SrAcO2I [I4mm]; r2SCAN; formation energy: -3.1 eV per atom
TiSbSe4 [C2/m]; rVV10; density of states within about 0.2 eV of the Fermi level: 0.499 states/eV per atom; shear modulus (Hill average): 16.15 GPa; Young's modulus (Hill average): 42.43 GPa; Poisson's ratio (Hill average): 0.313
hexagonal diplatinum silicide, point defect Ni_Pt (11-fold site), x_Ni = 5.56%; r2SCAN+SOC; density of states within about 0.4 eV of the Fermi level: 0.210 states/eV per atom
RbK2LaI6 (rubidium potassium lanthanum iodide) [R3], neutral point defect V_K (site 2 of 2), periodic cell with 30 atoms; r2SCAN; net spin moment of the cell: 1 μB; largest spin moment on one atom: 0.120 μB
MgZn2O3 (magnesium zinc oxide) [Pmn2_1]; r2SCAN; calculated band gap: 1.7 eV; vs lab value: MgZn2O3 (alloy, P63mc): band gap = 3.99 eV (film, optical transmission)
Ga3Al19In2Sb24 (gallium aluminum indium antimonide) [P31m], dopants close together; HSE06; calculated widest gap near the Fermi level: 1.028 eV; calculated gap between filled and empty levels: 1.028 eV; interaction energy of the pair (negative for attraction): 0.073 eV
MgCdS2 (magnesium cadmium sulfide) [P-4m2], point defect Zn_Mg, 1 out of 8; HSE06; lattice constant a: 4.077 Å; lattice constant c: 5.740 Å; mean distance from the doped site to its 4 nearest neighbours: 2.375 Å; change in volume per atom: -0.773 %
WSi (tungsten silicide) [P4/nmm], point defect Ge_Si, 1 out of 16; vdW-DF-C09 (remark: doubtful: it includes the strain energy of another functional's geometry); substitution energy: 0.8 eV
Ca2Rh2Sb (calcium rhodium antimonide) [C2/c], (100) slab, film thickness 14.4 Å; r2SCAN; work function: 3.3 eV
Mg3Zn3S4Se2 [Cm], As substituting for Se (next to 2 Mg and 2 Zn), 1 in 6; GW (G₀W₀@r2SCAN); calculated gap between filled and empty levels: 1.624 eV
Chevrel-phase Mo3S4, point defect Se_S (3-fold site), 1 out of 16; HSE06; calculated widest gap near the Fermi level: 0.611 eV; calculated gap between filled and empty levels: 0.000 eV; vs lab value: undoped Mo3S4 (Mo6PbS8 type, R-3): band gap = 0 eV (a metal, no gap)
BeHg2Te3 (beryllium mercury telluride) [Cmc2_1], (100) slab, film thickness 19.6 Å; r2SCAN+rVV10; calculated band gap: 1.2 eV
Zr2Ir2NiCuAl2 [P-4m2], neutral point defect Ir_Al, relative to the pure elements, supercell of 32 atoms; MACE-MPA-0 (machine-learned potential); formation energy: 1.3 eV
Al8Sb3P5 [C2]; r2SCAN+rVV10 (remark: doubtful: it includes the strain energy of another functional's geometry); formation energy: -0.4 eV per atom
ZnHfN2 [R-3m], (11-20) surface, 9.9 Å film; HSE06; surface energy: 1.3 J/m²
Cd2HgS3 (cadmium mercury sulfide) [Cmc2_1], (100) slab, film thickness 18.6 Å; N12 (remark: doubtful: it includes the strain energy of another functional's geometry); surface energy: 0.3 J/m²
RhSnTe [P21/c], (100) surface, 11.8 Å film; PBEsol; calculated band gap: 0.0 eV
intermetallic RhHg2 [P4/mmm], neutral point defect V_Rh, periodic cell with 24 atoms; r2SCAN; density of states within about 0.4 eV of the Fermi level: 0.384 states/eV per atom
L12 TaCo3, point defect As_Co, 1 out of 24; PBEsol; substitution energy: -0.1 eV
monoclinic tungsten(VI) oxide [P2_1/c]; HSE06 (remark: doubtful); calculated widest gap near the Fermi level: 2.857 eV; calculated gap between filled and empty levels: 2.857 eV; vs lab value: band gap = 2.8 eV (monoclinic)
HfZrPtTe6 [P3m1], neutral Te vacancy (site 5 of 6), 36-atom cell; r2SCAN+D3(BJ); mean outward shift of the defect site's first shell of neighbours: 0.117 Å; largest shift of a host atom: 0.118 Å
CuSnSb2 (copper tin antimonide) [I-42d], (110) slab, film thickness 6.5 Å; HLE17 (remark: doubtful); density of states within about 0.2 eV of the Fermi level: 0.645 states/eV per atom
Ti2Nb3N5 (titanium niobium nitride) [C2/m]; PET-MAD-S 1.6 (machine-learned potential); shear modulus (Hill average): 122.2 GPa; Young's modulus (Hill average): 319.4 GPa; Poisson's ratio (Hill average): 0.307; longitudinal speed of sound in a polycrystal: 7.804 km/s; transverse speed of sound in a polycrystal: 4.121 km/s; elastic Debye temperature: 631.3 K
intermetallic V3Ga2, slab cut parallel to the (100) plane, roughly 10 angstroms thick; LDA; work function: 4.6 eV
intermetallic SrAu2Ga2Sn [P-3m1]; HSE06 (remark: doubtful: it includes the strain energy of another functional's geometry); formation energy: -0.4 eV per atom
Hf2ZrSiC4 [P3m1], neutral point defect Hf_Zr, relative to the pure elements, supercell of 32 atoms; PBEsol; formation energy: -0.1 eV
intermetallic VRh2Pt [Ama2], neutral point defect Rh_V, periodic cell with 32 atoms; r2SCAN; mean outward shift of the defect site's first shell of neighbours: 0.022 Å; largest shift of a host atom: 0.043 Å
intermetallic La4PtPd3 [Pmm2]; r2SCAN; calculated band gap: 0.0 eV
TiPt4Pd3Si8 (titanium platinum palladium silicide) [Pm], point defect Co_Pt (site 3 of 4), 1 out of 8; r2SCAN; substitution energy: 0.8 eV
CsNaPH [P3m1], (11-20) slab, film thickness 5.1 Å; HSE06; distance between the film's outermost nuclei: 3.208 Å; shortest distance between two atoms: 1.439 Å
Cd4SSe3 [Pm], neutral point defect V_Se (site 6 of 6), relative to the pure elements, supercell of 32 atoms; PBEsol; formation energy: 2.7 eV
intermetallic Sr4Ca3Au2 [C2/m]; PBEsol; density of states within about 0.4 eV of the Fermi level: 0.979 states/eV per atom